When strontium cobalt fluoride (SrCoF₆) (space group R3̄m, No. 166) (+1.5% uniaxial strain parallel to [11̄00]) is calculated with PBEsol (remark: doubtful), the V/N is 12.1 Å3/atom.
We ran r2SCAN+SOC on Al2In2PAsSb2 (space group Cm) and found that its V/N is 28.0 Å3/atom.
When LaLi4Ag2 (space group I4/mmm) is calculated with r2SCAN, the V/N is 19.4 Å3/atom.
When vanadium tungsten carbide (VW₂C₂) (space group Immm, No. 71) is calculated with SevenNet-l3i5 (machine-learned potential), the V/N is 11.3 Å3/atom.
When intermetallic TaCu₂Al (space group Fm3̄m, No. 225) is calculated with r2SCAN+SOC, the V/N is 13.9 Å3/atom.
When VCu₃S₃Se (space group R3m, No. 160) (+0.75% uniaxial strain parallel to [112̄0]) is calculated with PET-OMat-S (machine-learned potential), the V/N is 20.4 Å3/atom.
We ran HSE06 on V5Pt (space group C2/m) and found that its V/N is 13.2 Å3/atom.
When nickel aluminum germanide (Ni₄AlGe₃) (space group Im3̄m, No. 229) is calculated with r2SCAN+rVV10, the V/N is 12.1 Å3/atom.
We ran HSE06 on Y2RuP (space group Amm2) and found that its V/N is 20.7 Å3/atom.
We ran MACE-MPA-0 (machine-learned potential) on hafnium niobium molybdenum nitride (HfNb₂Mo₃N₆) (space group P312, No. 149) and found that its V/N is 10.7 Å3/atom.
We ran PET-MAD-S 1.6+D3(BJ) (machine-learned potential) on Cs2Pt (space group Fm-3m) and found that its V/N is 42.7 Å3/atom.
We ran PET-OMAD-S (machine-learned potential) on tungsten silicide (WSi) (space group P2₁3, No. 198) and found that its V/N is 14.3 Å3/atom.
When intermetallic ZrAuAg₂ (space group I4̄m2, No. 119) is calculated with r2SCAN, the V/N is 18.3 Å3/atom.
We ran r2SCAN on indium gallium nitride (InGaN₂) (space group P3m1, No. 156) (pressure: 1.5 GPa) and found that its V/N is 13.4 Å3/atom.
Experiment gives TiSe2 (P-3m1) a volume of 21.80 Å³/atom (diffraction). When TiSe2 (space group R-3m) is calculated with optB88-vdW, the V/N is 22.9 Å3/atom.
We ran BEEF-vdW on Sn₂In₄SeS (space group I4̄, No. 82) and found that its V/N is 34.5 Å3/atom.
We ran r2SCAN on intermetallic Ta₂VPd₉ (space group P3̄m1, No. 164) and found that its V/N is 15.1 Å3/atom.
Experimentally, GaSe (P63/mmc) has a volume of 24.13 Å³/atom (diffraction). We ran r2SCAN+D3(BJ) on beta-gallium selenide and found that its V/N is 24.5 Å3/atom.
When intermetallic Ta₂NiAl₃ (space group R3̄m, No. 166) is calculated with PBEsol, the V/N is 14.5 Å3/atom.
We ran HISS on Fe6BSiGe (space group P-6) and found that its V/N is 11.4 Å3/atom.
When intermetallic MgGa₂Zn₂ (space group I4/mmm, No. 139) is calculated with r2SCAN, the V/N is 17.4 Å3/atom.
We ran PBE0 on Sn4GeTe5 (space group R-3m) and found that its V/N is 31.1 Å3/atom.
We ran HISS on Ca3Ag2 (space group Immm) and found that its V/N is 30.8 Å3/atom.
When Ta₆SeS (space group Pm3̄, No. 200) is calculated with HSE06, the V/N is 16.7 Å3/atom.